Computed values

[HSEsol] Be7 Sn1 Te32 Zn24 (space group P-43m): calculated band gap including spin-orbit coupling = 1.58 eV, ρ = 5.62 g cm⁻³, energy relative to the most stable decomposition products = 35 meV atom⁻¹
[DFT (r2SCAN)] Cl1 La15 Mo1 O16 S8 Se3 (space group Pm): bulk modulus = 76 GPa
[DFT (r2SCAN)] Na2ScInS4 (space group R-3m): magnetization M = 0.00 Bohr magnetons per atom
[r²SCAN+U] Ba5 Ho8 Mn4 O21 (space group I4/m): E_form = -3.32 eV/atom
[DFT (r2SCAN)] Al1 Si1 W3 (space group P4/nmm): magnetization M = 0.00 Bohr magnetons per atom
[r²SCAN+U+rVV10] copper(II) chromate (space group Pnma), (011) surface plane: surface energy γ = 0.60 J/m^2
[hybrid DFT (HSE06)] Rb2MgSiS4 (space group Fddd): calculated minimum direct band gap = 4.30 eV, ρ = 2.45 g cm⁻³, energy relative to the most stable decomposition products = -5 meV atom⁻¹
[hybrid DFT (HSE06)] CoPSe (space group Pbca): calculated minimum direct band gap = 1.79 eV, calculated band gap including spin-orbit coupling = 1.46 eV
[r²SCAN, against HSE06's band edges] I7 Rb3 Tl4 (space group R3), H interstitial defect (H_i): position of the defect's donor level below E_CBM = 2.05 eV, acceptor ionization energy ΔEA from the valence band edge = 1.73 eV, deepest defect level measured from the nearest band edge = 1.73 eV
[r²SCAN+rVV10] Na2S·5H2O (space group Cmcm), (201) surface plane (remark: perhaps lowered by a distortion): surface energy γ = 0.49 J/m^2
[r²SCAN+rVV10] AgMg3Pd(PO4)3 (space group C2/c): ρ = 4.29 g cm⁻³, energy relative to the most stable decomposition products = 4 meV atom⁻¹, cohesive energy per atom = 5.30 eV/atom
[DFT (r2SCAN)] PtPb (space group P63/mmc): atomic volume = 22.3 Å^3/atom; vs experiment: volume = 21.49 Å³/atom (diffraction)
[DFT (r2SCAN)] Ni1 Sb2 Sc2 (space group P-4m2): E_form = -0.99 eV/atom
[DD-RSH-CAM with spin-orbit coupling] RbBaZrNbO6 (space group P42/mmc): calculated DD-RSH-CAM Eg(min. direct) − Eg(fundamental) = 0.00 eV
[DFT (r2SCAN)] Fe3Si (space group Pm-3n): E_form = -0.22 eV/atom; vs experiment: Fe3Si (Fm-3m): formation enthalpy = -94.1 kJ/mol (298 K)
[DFT (r2SCAN)] C1 Nb3 Si3 W2 (space group P63/mcm), (11-20) surface plane: WF = 4.49 eV
[the study of adsorption in HSE06+D4 (starting from r²SCAN's structures)] Ca1 Hf2 O6 Sr1 (space group R-3), (0001) surface plane: ΔE_F* (HSE06+D4) = 1.56 eV
[DFT (r2SCAN)] Ga1 O6 Sc1 Ti1 Zn1 (space group P-1): ρ = 4.71 g cm⁻³, energy relative to the most stable decomposition products = 44 meV atom⁻¹, cohesive energy per atom = 5.80 eV/atom
[r²SCAN+rVV10] SnGe5As2 (space group R3m): bulk modulus = 57 GPa
[r²SCAN+rVV10] Li2ZnGeTe4 (space group I-42m): bulk modulus = 33 GPa
[r²SCAN+rVV10] Cs2 Pd1 Sn4 (space group Ccce): magnetization M = 0.00 Bohr magnetons per atom
[DFT (r2SCAN)] Cs1 Se30 Zr28 (space group Pmm2): E_form = -1.54 eV/atom
[DFT (r2SCAN)] Al1 Cu4 Ni4 (space group I4/mmm): bulk modulus = 188 GPa
[hybrid DFT (HSE06)] Ca1 O12 Pb2 Sn1 Tl1 V3 (space group P-1): calculated minimum direct band gap = 3.46 eV, ρ = 5.45 g cm⁻³, energy relative to the most stable decomposition products = 37 meV atom⁻¹